Relaxed structures from a DFT study of interstitial Pt in LiTaO3 (R3c)

They can include metastable forms and reference structures, such as a clean host or a free molecule. Learned potentials proposed many of the starting structures, and made any amorphous part.

A periodic cell (Li38O114PtTa38, charge +2), relaxed in r2SCAN:
191
Lattice="7.706 10.3812 4.6005 12.8434 -1.483 -4.6005 -5.1374 11.8642 -4.6005" pbc="T T T"
Li 7.7 10.351 -9.175
O 8.36 8.96 -7.54
O 6.165 10.542 -7.528
O 8.662 11.68 -7.515
Li 5.157 8.893 -6.881
Li 10.299 8.913 -6.881
Li 7.688 13.361 -6.842
Ta 10.309 5.961 -6.202
Ta 2.6 10.317 -6.245
Ta 7.703 10.352 -6.171
Ta 10.275 14.813 -6.188
O 1.92 11.938 -5.295
O 12.215 3 -5.224
O 9.297 4.613 -5.236
O 6.798 5.75 -5.219
O 11.934 5.717 -5.223
O 4.477 7.491 -5.219
O 9.655 7.474 -5.234
O 1.574 9.043 -5.245
O 6.708 9.053 -5.216
O 11.863 9.122 -5.25
O 4.214 10.185 -5.232
O 9.373 10.183 -5.247
O 7.061 11.904 -5.235
O 4.087 13.539 -5.199
O 9.264 13.495 -5.243
O 6.774 14.617 -5.223
O 11.894 14.615 -5.163
O 9.63 16.339 -5.225
O 11.827 17.946 -5.227
O 12.163 11.927 -5.126
Li 10.305 2.954 -4.559
Li 2.576 7.408 -4.569
Li 7.72 7.425 -4.562
Li 12.838 7.437 -4.6
Li 5.104 11.885 -4.576
Li 7.685 16.306 -4.589
Li 12.839 16.32 -4.571
Li 10.244 11.869 -4.539
Pt 0.106 11.922 -4.363
Ta -0.001 8.841 -3.952
Ta -2.65 13.408 -3.951
Ta 10.288 -0.004 -3.879
Ta 12.842 4.438 -3.871
Ta 7.788 4.468 -3.936
Ta 5.124 8.91 -3.87
Ta 10.282 8.911 -3.884
Ta 7.688 13.323 -3.894
Ta 10.259 17.757 -3.893
Ta 15.408 17.795 -3.881
Ta 2.505 13.378 -3.822
Ta 12.838 13.373 -3.755
Li 0.002 14.885 -3.836
O 5.815 1.537 -2.966
O 6.072 4.301 -2.962
O 0.727 10.485 -3.016
O -1.476 12.02 -3.039
O 8.639 -0.219 -2.922
O 10.909 1.525 -2.908
O 3.557 3.106 -2.934
O 8.697 3.126 -2.924
O 13.868 3.097 -2.943
O 11.196 4.229 -2.93
O 3.205 5.979 -2.918
O 8.358 5.99 -2.939
O 13.499 5.957 -2.908
O 1.004 7.581 -2.927
O 6.138 7.586 -2.931
O 11.294 7.584 -2.947
O -1.61 8.718 -2.909
O 3.486 8.69 -2.917
O 8.634 8.697 -2.937
O 13.771 8.687 -2.917
O 5.761 10.447 -2.93
O 10.913 10.439 -2.918
O 16.059 10.422 -2.91
O 3.514 12.031 -2.918
O 8.705 12.018 -2.926
O 13.839 12.02 -2.876
O 6.04 13.133 -2.938
O 16.342 13.131 -2.922
O 11.178 13.176 -2.854
O -1.811 14.845 -2.928
O 3.248 14.916 -2.941
O 8.352 14.86 -2.937
O 13.502 14.898 -2.858
O 0.942 16.415 -2.912
O 6.134 16.48 -2.92
O 11.28 16.477 -2.911
O 16.434 16.485 -2.927
O 3.459 17.595 -2.934
O 8.619 17.58 -2.923
O 13.76 17.594 -2.914
O 10.928 19.315 -2.935
O 1.038 13.517 -2.534
Li 0.001 5.929 -2.255
Li 10.283 5.935 -2.277
Li 15.419 5.92 -2.27
Li 5.136 5.994 -2.277
Li 7.692 10.38 -2.278
Li 12.839 10.366 -2.262
Li 5.129 14.825 -2.288
Li 10.27 14.839 -2.263
Li 15.43 14.836 -2.29
Li 7.651 19.272 -2.332
Li 7.728 1.449 -2.25
Li 2.599 10.362 -2.25
Ta 5.183 3.034 -1.803
Li 0.008 14.925 -1.764
Ta 10.254 2.949 -1.568
Ta -0.038 2.967 -1.62
Ta 2.553 7.418 -1.577
Ta 7.699 7.42 -1.592
Ta 12.847 7.395 -1.591
Ta 17.973 7.414 -1.566
Ta 5.115 11.874 -1.583
Ta 10.254 11.852 -1.561
Ta 15.434 11.854 -1.563
Ta 2.564 16.32 -1.577
Ta 7.697 16.261 -1.613
Ta 12.848 16.345 -1.55
Ta 5.081 20.731 -1.641
Ta 0.039 11.971 -1.516
O 1.689 2.769 -0.654
O 4.072 19.433 -0.651
O 6.679 20.276 -0.745
O 1.974 0.051 -0.625
O 4.257 1.653 -0.608
O 6.702 2.769 -0.566
O 4.519 4.43 -0.602
O 9.615 4.503 -0.643
O 1.56 6.096 -0.627
O 6.698 6.09 -0.63
O 11.825 6.087 -0.639
O 4.21 7.187 -0.624
O 9.342 7.201 -0.648
O 14.486 7.194 -0.619
O 12.207 8.944 -0.632
O 17.331 8.947 -0.618
O 1.913 8.96 -0.636
O 7.043 8.951 -0.642
O 4.117 10.543 -0.631
O 9.254 10.528 -0.615
O 14.42 10.539 -0.615
O 19.57 10.536 -0.614
O 11.913 11.644 -0.62
O 1.65 11.668 -0.592
O 6.761 11.662 -0.623
O 17.086 11.656 -0.619
O 4.477 13.405 -0.626
O 9.616 13.382 -0.599
O 14.788 13.405 -0.631
O 6.696 14.957 -0.639
O 11.847 15.003 -0.603
O 4.212 16.114 -0.621
O 9.363 16.086 -0.641
O 7.085 17.752 -0.564
O 1.91 17.856 -0.63
O 1.628 20.564 -0.61
O 1.558 15.081 -0.509
Li 12.852 13.338 -0.122
Li 7.717 4.447 0.02
Li 2.577 4.502 -0.008
Li 5.125 8.904 0.025
Li 10.265 8.874 -0.008
Li 15.406 8.888 -0.005
Li 7.699 13.333 0.018
Li 2.564 13.38 0.03
Li 5.113 17.802 0.005
Ta 10.243 5.916 0.696
Ta 5.139 5.954 0.714
Ta 2.579 10.368 0.74
Ta 7.67 10.378 0.707
Ta 12.832 10.35 0.702
Ta 5.127 14.846 0.709
Ta 10.251 14.857 0.696
O 10.872 7.476 1.594
O 3.493 5.709 1.671
O 5.788 7.45 1.688
O 3.572 9.034 1.672
O 8.661 9.041 1.662
O 13.845 9.047 1.666
O 6.032 10.167 1.673
O 11.196 10.173 1.678
O 8.339 11.902 1.675
O 6.14 13.507 1.681
O 8.627 14.626 1.681
O 5.786 16.367 1.667
Li 10.255 11.835 2.247
Li 7.684 7.397 2.349
Li 5.126 11.854 2.33

A periodic cell (Li16O48PtTa16, charge +1, atomic moments summing to 1 μB), relaxed in r2SCAN with forces of up to 0.30 eV/Å left:
81
Lattice="5.1374 -8.8982 0 -5.1374 -8.8982 0 -5.1374 -2.9661 -9.201" pbc="T T T"
Li -0.034 -11.807 -9.179
Li -2.632 -7.399 -9.177
Li -2.639 -16.212 -9.143
Li -5.123 -11.858 -8.64
Ta -5.208 -14.775 -8.471
Ta -7.67 -10.348 -8.452
Ta -2.65 -10.319 -8.491
Ta -5.201 -5.921 -8.499
O -1.598 -11.682 -7.559
O -4.21 -19.491 -7.528
O -4.199 -16.087 -7.515
O -6.861 -14.988 -7.525
O -1.719 -14.979 -7.528
O -7.111 -8.792 -7.504
O -1.989 -8.805 -7.514
O -4.199 -7.229 -7.516
O -4.538 -4.394 -7.526
O -4.563 -13.268 -7.445
O -6.756 -11.681 -7.421
O -4.194 -10.594 -7.394
Li -5.165 -17.785 -7.099
Li -2.628 -13.279 -6.874
Li -5.192 -8.881 -6.894
Li -2.621 -4.411 -6.889
Ta -2.604 -16.232 -6.204
Ta -0.086 -11.866 -6.245
Ta -2.646 -7.37 -6.185
Ta -5.192 -11.835 -6.061
O -3.588 -17.615 -5.258
O -0.719 -10.297 -5.282
O -3.268 -14.741 -5.186
O -6.203 -13.16 -5.177
O -1.069 -13.145 -5.218
O -5.881 -10.291 -5.184
O -3.631 -8.682 -5.194
O -6.122 -7.578 -5.24
O -0.972 -7.54 -5.229
O -3.293 -5.834 -5.22
O -3.566 -3.117 -5.219
O -3.553 -12.01 -5.12
Li -0.082 -14.807 -4.558
Li -2.625 -10.333 -4.601
Li 2.516 -10.342 -4.566
Li -0.067 -5.854 -4.523
Ta -0.016 -8.88 -4.086
Ta -5.234 -8.863 -3.891
Ta -2.706 -4.35 -3.933
Ta -2.643 -13.326 -3.839
O -4.777 -7.283 -2.957
O -1.514 -5.62 -3.021
O -1.734 -17.967 -2.9
O -1.645 -14.598 -2.85
O -4.247 -13.55 -2.86
O 0.848 -13.501 -2.891
O -1.96 -11.77 -2.886
O -4.177 -10.144 -2.894
O 0.927 -10.141 -2.906
O -1.597 -9.13 -2.936
O 0.545 -7.413 -2.862
O -2.009 -2.868 -2.919
Li -0.04 -11.815 -2.281
Li 2.5 -7.351 -2.279
Li -0.077 -2.978 -2.294
Pt -2.506 -7.215 -2.176
Ta -2.63 -10.397 -1.608
Ta 2.527 -10.354 -1.586
Ta -0.077 -14.766 -1.543
Li -0.017 -8.883 -1.514
Ta -0.114 -5.98 -1.547
O -3.243 -8.766 -0.669
O -1.033 -16.109 -0.577
O -0.73 -13.223 -0.607
O -3.621 -11.666 -0.607
O 1.487 -11.646 -0.61
O -0.955 -10.437 -0.597
O 1.796 -8.837 -0.601
O 1.618 -6.12 -0.621
O -0.723 -4.404 -0.605
O -0.973 -1.662 -0.618
O -3.569 -5.988 -0.504
O -0.699 -7.327 -0.234

A periodic cell (Li16O48PtTa16), relaxed in r2SCAN with forces of up to 0.35 eV/Å left:
81
Lattice="5.1374 -8.8982 0 -5.1374 -8.8982 0 -5.1374 -2.9661 -9.201" pbc="T T T"
Li -2.593 -16.343 -9.155
Li -0.024 -11.898 -9.157
Ta -5.144 -14.863 -8.504
Ta -2.61 -10.47 -8.533
Ta -5.201 -5.96 -8.532
Ta -7.774 -10.38 -8.427
O -1.568 -11.861 -7.708
O -4.27 -19.584 -7.551
O -1.703 -15.095 -7.573
O -4.255 -10.659 -7.554
O -1.914 -8.924 -7.559
O -4.21 -7.32 -7.557
O -4.173 -16.171 -7.488
O -6.819 -15.031 -7.548
O -4.507 -13.34 -7.505
O -6.788 -11.769 -7.505
O -7.105 -8.893 -7.459
O -4.543 -4.47 -7.521
Li -5.121 -17.85 -6.972
Li -2.619 -13.466 -6.957
Li -5.189 -8.939 -6.875
Li -2.67 -4.489 -6.896
Ta -2.604 -7.46 -6.407
Ta -5.276 -11.92 -6.255
Ta -0.125 -11.982 -6.205
Ta -2.584 -16.299 -6.129
O -0.337 -10.139 -5.417
O -0.959 -13.474 -5.263
O -5.804 -10.349 -5.252
O -3.239 -14.768 -5.225
O -6.202 -13.237 -5.238
O -3.611 -8.68 -5.231
O -6.074 -7.644 -5.191
O -1.057 -7.639 -5.17
O -3.208 -5.973 -5.222
O -3.59 -3.246 -5.215
O -3.533 -17.564 -5.108
O -3.722 -12.165 -5.104
Pt -2.189 -10.855 -5.133
Li -5.122 -14.828 -4.581
Li 2.479 -10.401 -4.615
Li -5.112 -6.056 -4.607
Ta -2.494 -13.283 -3.912
Ta -5.15 -8.979 -3.911
Ta -0.063 -8.898 -3.881
Li -2.616 -7.438 -3.866
Ta -2.636 -4.481 -3.926
O -1.963 -2.95 -2.962
O -1.662 -18.036 -2.932
O -1.564 -14.714 -2.911
O -4.188 -13.613 -2.907
O 0.903 -13.594 -2.907
O -4.171 -10.258 -2.88
O 0.919 -10.26 -2.925
O -4.406 -7.425 -2.94
O 0.626 -7.387 -2.93
O -1.647 -5.866 -2.943
O -1.692 -8.975 -2.799
O -1.904 -12.02 -2.584
Li -2.6 -16.328 -2.379
Li -0.007 -3.025 -2.319
Li 0.022 -11.92 -2.196
Li -2.566 -7.439 -1.804
Ta -0.041 -14.895 -1.623
Ta -2.587 -10.389 -1.581
Ta 2.536 -10.416 -1.639
Ta -0.019 -5.954 -1.623
O -1.037 -16.206 -0.657
O 1.87 -8.88 -0.674
O -0.688 -4.42 -0.676
O -0.61 -13.367 -0.6
O -3.629 -11.687 -0.597
O 1.531 -11.732 -0.635
O -0.946 -10.586 -0.573
O -3.234 -8.879 -0.581
O -1.041 -7.247 -0.584
O -3.524 -6.188 -0.585
O 1.607 -6.188 -0.624
O -0.98 -1.73 -0.642
Li -2.58 -13.34 -0.481
Li -0.047 -8.89 -0.058

A periodic cell (Li16O48PtTa16, charge +1, atomic moments summing to 1 μB), relaxed in r2SCAN with forces of up to 0.21 eV/Å left:
81
Lattice="5.1374 -8.8982 0 -5.1374 -8.8982 0 -5.1374 -2.9661 -9.201" pbc="T T T"
Ta -5.218 -5.986 -8.583
Ta -5.121 -14.878 -8.54
Ta -2.605 -10.451 -8.524
Ta -7.747 -10.422 -8.397
O -6.809 -15.035 -7.592
O -4.518 -13.351 -7.573
O -1.6 -11.777 -7.55
O -1.91 -8.911 -7.569
O -4.173 -7.31 -7.616
O -4.508 -4.47 -7.56
O -4.259 -19.53 -7.51
O -4.164 -16.196 -7.516
O -1.675 -15.088 -7.549
O -6.75 -11.781 -7.51
O -4.23 -10.647 -7.53
O -7.074 -8.903 -7.466
Li -2.627 -13.41 -6.879
Li -0.006 -8.969 -6.868
Li -5.158 -8.948 -6.945
Li -2.595 -4.489 -6.901
Ta -2.592 -7.42 -6.422
Ta -0.019 -12.022 -6.275
Ta -2.62 -16.367 -6.177
Ta -5.187 -11.945 -6.223
O -0.514 -10.345 -5.358
O -3.596 -12.319 -5.27
O -3.608 -8.66 -5.28
O -3.618 -17.635 -5.191
O -3.225 -14.856 -5.197
O -6.188 -13.26 -5.241
O -1.031 -13.257 -5.229
O -5.77 -10.383 -5.235
O -1.045 -7.661 -5.199
O -6.078 -7.647 -5.211
O -3.212 -5.972 -5.239
O -3.529 -3.25 -5.247
Li 2.477 -10.419 -4.623
Li -5.146 -5.963 -4.618
Li -0.015 -6.003 -4.615
Pt -2.393 -10.4 -4.519
Ta -2.589 -13.428 -3.877
Ta -0.14 -8.958 -3.889
Ta -5.218 -8.922 -3.949
Li -2.618 -7.403 -3.852
Ta -2.604 -4.477 -3.922
O -4.1 -10.258 -3.007
O 0.609 -7.377 -2.963
O -1.956 -2.95 -2.959
O -1.67 -18.043 -2.94
O -1.581 -14.762 -2.934
O -4.226 -13.58 -2.907
O 0.897 -13.63 -2.947
O 0.925 -10.264 -2.937
O -4.408 -7.446 -2.938
O -1.654 -5.864 -2.93
O -1.867 -11.94 -2.842
O -1.591 -8.787 -2.565
Li 0.016 -11.955 -2.278
Li 2.508 -7.461 -2.323
Li 0.001 -3 -2.311
Li -2.592 -7.371 -1.776
Ta -0.024 -14.902 -1.606
Ta 2.512 -10.424 -1.634
Ta -2.554 -10.343 -1.591
Ta -0.024 -6.019 -1.627
O -1.031 -16.227 -0.658
O -0.65 -13.364 -0.651
O 1.544 -11.775 -0.663
O -3.616 -11.669 -0.671
O 1.879 -8.894 -0.659
O -0.673 -4.418 -0.691
O -0.979 -1.708 -0.651
O -0.932 -10.635 -0.631
O -3.252 -8.884 -0.555
O -3.534 -6.194 -0.577
O 1.614 -6.196 -0.64
O -1.035 -7.215 -0.53
Li -2.613 -13.348 -0.248
Li -0.049 -8.926 -0.037
Li -2.577 -4.514 -0.011
Li -0.029 -0.042 -0.027

A periodic cell (Li38O114PtTa38), relaxed in r2SCAN with forces of up to 0.13 eV/Å left:
191
Lattice="7.706 10.3812 4.6005 12.8434 -1.483 -4.6005 -5.1374 11.8642 -4.6005" pbc="T T T"
Li 7.715 10.392 -9.136
O 8.373 8.932 -7.481
O 6.155 10.559 -7.471
O 8.623 11.648 -7.523
Li 5.144 8.908 -6.919
Li 7.713 13.357 -6.874
Li 10.281 8.894 -6.841
Ta 10.279 5.934 -6.161
Ta 2.55 10.395 -6.186
Ta 7.722 10.403 -6.171
Ta 10.29 14.816 -6.178
O 12.211 3.014 -5.215
O 9.276 4.615 -5.206
O 6.781 5.733 -5.208
O 11.921 5.73 -5.204
O 4.477 7.459 -5.21
O 9.637 7.47 -5.216
O 6.721 9.048 -5.213
O 1.581 9.062 -5.206
O 11.816 9.086 -5.228
O -0.926 10.169 -5.242
O 4.223 10.189 -5.222
O 9.355 10.192 -5.195
O 1.92 11.913 -5.217
O 7.054 11.91 -5.2
O 12.18 11.943 -5.233
O 4.135 13.527 -5.231
O 9.273 13.482 -5.219
O 6.804 14.632 -5.222
O 11.929 14.63 -5.207
O 9.643 16.356 -5.225
O 11.833 17.95 -5.197
Li 10.277 2.957 -4.566
Li 7.727 7.403 -4.553
Li 12.763 7.448 -4.592
Li 0.002 11.848 -4.563
Li 5.117 11.905 -4.583
Li 7.713 16.321 -4.563
Li 12.853 16.313 -4.569
Li 2.541 7.382 -4.539
Li 10.281 11.861 -4.54
Ta 5.143 8.905 -3.962
Ta 10.28 0.002 -3.852
Ta 7.694 4.416 -3.885
Ta 12.841 4.445 -3.874
Ta -0.011 8.928 -3.887
Ta 10.27 8.909 -3.863
Ta -2.569 13.346 -3.895
Ta 12.828 13.347 -3.864
Ta 2.557 13.375 -3.882
Ta 7.735 13.356 -3.886
Ta 10.277 17.796 -3.85
Ta 15.431 17.793 -3.843
O 13.71 8.688 -2.962
O 0.62 10.487 -2.977
O 15.995 10.515 -3.004
O 3.593 12.049 -2.977
O 8.63 -0.185 -2.892
O 5.798 1.513 -2.935
O 10.941 1.557 -2.913
O 3.576 3.132 -2.909
O 8.715 3.128 -2.921
O 13.858 3.128 -2.92
O 6.048 4.241 -2.917
O 11.193 4.255 -2.922
O 3.134 6.018 -2.949
O 8.333 5.98 -2.922
O 13.485 5.968 -2.899
O 1.001 7.593 -2.934
O 6.126 7.62 -2.878
O 11.264 7.566 -2.925
O -1.644 8.699 -2.915
O 8.626 8.684 -2.913
O 5.765 10.382 -2.852
O 10.919 10.435 -2.908
O -1.587 12.015 -2.929
O 8.701 12.022 -2.905
O 13.808 12.044 -2.882
O 11.181 13.149 -2.912
O 0.911 13.167 -2.928
O 6.057 13.168 -2.944
O 16.345 13.174 -2.899
O -1.928 14.832 -2.894
O 3.24 14.876 -2.907
O 8.357 14.881 -2.921
O 13.483 14.888 -2.91
O 1.037 16.365 -2.9
O 6.148 16.468 -2.921
O 11.272 16.467 -2.901
O 16.427 16.457 -2.904
O 3.498 17.57 -2.912
O 8.621 17.59 -2.914
O 13.768 17.592 -2.908
O 10.923 19.328 -2.911
O 3.556 8.716 -2.844
O 16.309 7.968 -2.528
Li 5.074 5.947 -2.385
Li 7.721 1.49 -2.256
Li 0.018 5.934 -2.272
Li 10.275 5.923 -2.268
Li 2.557 10.433 -2.329
Li 7.722 10.372 -2.26
Li 12.827 10.381 -2.264
Li 5.15 14.858 -2.257
Li 7.694 19.273 -2.265
Li -0.005 14.801 -2.225
Li 10.265 14.828 -2.238
Li 15.411 14.822 -2.248
Li 15.312 5.818 -2.103
Ta 5.141 2.922 -1.595
Ta 0 2.953 -1.571
Ta 10.294 2.966 -1.578
Ta 7.73 7.38 -1.581
Ta 12.84 7.412 -1.587
Ta 15.42 11.832 -1.603
Ta -0.034 11.886 -1.595
Ta 10.262 11.867 -1.555
Ta 5.139 11.958 -1.606
Ta 7.703 16.313 -1.568
Ta 12.848 16.296 -1.576
Ta 5.123 20.763 -1.587
Ta 18.038 7.398 -1.517
Ta 2.493 7.518 -1.547
Ta 2.605 16.299 -1.533
Li 5.255 9.117 -1.26
O 4.294 6.959 -0.862
O 1.652 9.138 -0.837
O 4.038 10.686 -0.717
O 1.906 0.042 -0.63
O 4.137 1.6 -0.634
O 1.663 2.763 -0.627
O 6.81 2.754 -0.647
O 4.519 4.392 -0.556
O 9.641 4.507 -0.627
O 1.559 6.134 -0.613
O 6.762 6.058 -0.564
O 11.836 6.095 -0.62
O 9.367 7.216 -0.617
O 14.466 7.186 -0.601
O 7.079 8.943 -0.641
O 12.194 8.948 -0.626
O 9.263 10.548 -0.606
O 14.416 10.52 -0.629
O 19.569 10.556 -0.576
O 6.748 11.65 -0.595
O 17.061 11.622 -0.627
O 11.923 11.657 -0.612
O 1.602 11.758 -0.614
O 9.624 13.397 -0.613
O 14.778 13.395 -0.622
O 4.496 13.462 -0.628
O 1.589 14.989 -0.579
O 6.716 14.988 -0.604
O 11.846 14.992 -0.601
O 4.252 16.131 -0.6
O 9.356 16.093 -0.635
O 1.947 17.834 -0.599
O 7.067 17.851 -0.619
O 4.133 19.436 -0.614
O 17.425 8.911 -0.478
O 1.684 20.581 -0.544
Li 7.77 4.41 0.047
Li 2.582 4.47 0.038
Li 10.267 8.905 0.039
Li 15.45 8.871 -0.027
Li 12.843 13.338 0.024
Li 7.713 13.334 0.058
Li 2.585 13.36 0.063
Li 5.156 17.809 0.053
Pt 3.961 8.216 0.624
Ta 2.477 10.4 0.618
Ta 5.226 5.797 0.733
Ta 10.28 5.926 0.725
Ta 7.667 10.361 0.731
Ta 12.841 10.367 0.709
Ta 10.266 14.848 0.742
Ta 5.152 14.843 0.756
O 3.535 5.603 1.678
O 10.916 7.46 1.68
O 8.703 9.042 1.673
O 13.844 9.048 1.687
O 11.195 10.168 1.673
O 8.335 11.903 1.678
O 6.129 13.496 1.699
O 8.615 14.618 1.682
O 5.812 16.371 1.698
O 5.847 7.304 1.847
O 6.087 10.167 1.773
Li 5.083 11.841 2.304
Li 10.264 11.858 2.313
Li 7.76 7.381 2.369

A periodic cell (Li38O114PtTa38, charge +1, atomic moments summing to 0.9 μB), relaxed in r2SCAN with forces of up to 0.14 eV/Å left:
191
Lattice="7.706 10.3812 4.6005 12.8434 -1.483 -4.6005 -5.1374 11.8642 -4.6005" pbc="T T T"
O 8.573 11.612 -7.565
O 8.347 8.922 -7.517
O 6.126 10.515 -7.512
Li 5.136 8.881 -6.868
Li 10.272 8.877 -6.856
Li 7.715 13.336 -6.873
Ta 10.253 5.935 -6.18
Ta 2.571 10.353 -6.204
Ta 7.703 10.371 -6.173
Ta 10.25 14.897 -6.221
O 1.898 11.917 -5.277
O 4.153 13.485 -5.267
O 12.198 3.009 -5.224
O 9.262 4.611 -5.213
O 6.783 5.733 -5.219
O 11.908 5.734 -5.226
O 4.485 7.47 -5.233
O 9.626 7.469 -5.226
O 1.555 9.061 -5.225
O 6.691 9.059 -5.221
O 11.849 9.056 -5.223
O -0.936 10.172 -5.222
O 4.205 10.187 -5.223
O 9.363 10.181 -5.238
O 7.083 11.916 -5.226
O 12.195 11.886 -5.178
O 9.268 13.578 -5.208
O 6.776 14.632 -5.218
O 11.947 14.663 -5.222
O 9.598 16.366 -5.198
O 11.823 17.964 -5.217
Li 10.278 2.973 -4.567
Li 2.56 7.416 -4.575
Li 7.702 7.425 -4.563
Li 12.834 7.426 -4.568
Li -0.004 11.858 -4.569
Li 5.165 11.859 -4.566
Li 10.268 11.897 -4.579
Li 15.363 20.725 -4.576
Li 7.695 16.316 -4.546
Li 12.841 16.335 -4.528
Ta 2.58 13.346 -4.053
Ta -2.644 13.231 -3.952
Ta 10.283 -0.014 -3.863
Ta 7.703 4.472 -3.868
Ta 12.839 4.479 -3.904
Ta -0.015 8.904 -3.88
Ta 5.122 8.898 -3.889
Ta 10.27 8.912 -3.876
Ta 12.865 13.326 -3.888
Ta 7.721 13.359 -3.878
Ta 10.261 17.789 -3.877
Ta 15.406 17.785 -3.877
O 1.329 16.66 -3.068
O 8.622 -0.214 -2.932
O 5.764 1.53 -2.92
O 10.931 1.528 -2.918
O 3.563 3.122 -2.941
O 8.704 3.137 -2.92
O 13.826 3.143 -2.93
O 6.049 4.251 -2.922
O 11.184 4.253 -2.933
O 3.202 5.987 -2.922
O 8.346 5.997 -2.915
O 13.471 6.001 -2.938
O 0.99 7.57 -2.929
O 6.137 7.593 -2.94
O 11.269 7.585 -2.921
O -1.663 8.68 -2.931
O 3.473 8.696 -2.931
O 8.623 8.707 -2.929
O 13.756 8.71 -2.934
O 0.64 10.407 -2.906
O 5.759 10.443 -2.929
O 10.919 10.433 -2.919
O 16.035 10.44 -2.883
O -1.555 12.007 -2.941
O 8.722 12.03 -2.934
O 13.855 12.038 -2.868
O 3.55 12.073 -2.913
O 1.01 13.063 -2.924
O 6.063 13.149 -2.918
O 11.219 13.143 -2.925
O 16.357 13.125 -2.867
O 3.189 14.788 -2.863
O 8.359 14.88 -2.909
O 13.481 14.875 -2.922
O 6.172 16.457 -2.946
O 11.273 16.472 -2.926
O 16.41 16.454 -2.924
O 8.628 17.596 -2.903
O 13.756 17.582 -2.928
O 10.919 19.331 -2.927
O -2.127 14.751 -2.845
Pt -0.218 15.413 -2.774
O 3.607 17.599 -2.824
Li 7.703 1.478 -2.369
Li -0.004 5.926 -2.269
Li 5.134 5.952 -2.28
Li 10.266 5.955 -2.269
Li 15.364 6.026 -2.252
Li 2.554 10.413 -2.297
Li 7.703 10.391 -2.274
Li 5.159 14.83 -2.306
Li 10.283 14.823 -2.312
Li 15.403 14.819 -2.282
Li 7.715 19.268 -2.256
Li 12.851 10.391 -2.248
Ta -0.022 2.958 -1.586
Ta 5.093 2.968 -1.628
Ta 10.301 2.991 -1.61
Ta 2.54 7.444 -1.602
Ta 7.689 7.432 -1.578
Ta 12.834 7.431 -1.585
Ta 17.97 7.413 -1.577
Ta -0.024 11.875 -1.584
Ta 5.146 11.864 -1.588
Ta 10.28 11.867 -1.58
Ta 7.692 16.307 -1.575
Ta 12.842 16.305 -1.58
Ta 5.136 20.698 -1.615
Ta 15.412 11.864 -1.485
Li 2.543 13.339 -1.542
Ta 2.616 16.289 -1.54
O 4.441 4.521 -0.684
O 6.636 6.146 -0.668
O 1.877 0 -0.649
O 4.113 1.653 -0.619
O 1.636 2.732 -0.638
O 6.772 2.797 -0.645
O 9.619 4.49 -0.61
O 1.537 6.105 -0.65
O 11.849 6.091 -0.641
O 4.192 7.226 -0.626
O 9.334 7.194 -0.609
O 14.486 7.21 -0.631
O 1.912 8.972 -0.628
O 7.048 8.971 -0.635
O 12.183 8.957 -0.624
O 17.34 8.951 -0.618
O 14.409 10.524 -0.586
O 19.534 10.53 -0.624
O 4.131 10.552 -0.623
O 9.266 10.551 -0.625
O 1.681 11.748 -0.634
O 6.776 11.671 -0.617
O 11.924 11.654 -0.62
O 17.068 11.672 -0.58
O 4.397 13.382 -0.618
O 9.632 13.399 -0.626
O 14.748 13.401 -0.586
O 6.7 14.964 -0.621
O 11.839 14.995 -0.615
O 4.274 16.119 -0.617
O 9.347 16.116 -0.613
O 1.91 17.793 -0.598
O 7.052 17.838 -0.622
O 4.126 19.416 -0.628
O 1.641 20.526 -0.626
O 1.718 14.895 -0.517
Li 2.476 4.457 -0.083
Li 7.676 4.522 -0.053
Li 5.13 8.915 0.036
Li 10.257 8.896 0.009
Li 15.414 8.887 0.028
Li 7.713 13.336 0.033
Li 12.827 13.349 0.019
Li 5.147 17.794 0.046
Li 2.59 13.371 0.504
Ta 10.288 5.921 0.711
Ta 5.036 5.967 0.705
Ta 2.564 10.405 0.716
Ta 7.703 10.373 0.721
Ta 12.816 10.366 0.733
Ta 5.143 14.825 0.729
Ta 10.254 14.852 0.704
O 3.341 5.905 1.647
O 5.737 7.457 1.686
O 10.957 7.474 1.657
O 8.705 9.032 1.657
O 13.831 9.045 1.676
O 3.563 9.098 1.682
O 6.06 10.166 1.682
O 11.174 10.18 1.688
O 8.343 11.905 1.674
O 6.136 13.481 1.668
O 8.624 14.616 1.68
O 5.78 16.341 1.693
Li 7.68 7.379 2.316
Li 5.131 11.844 2.337
Li 10.248 11.862 2.294
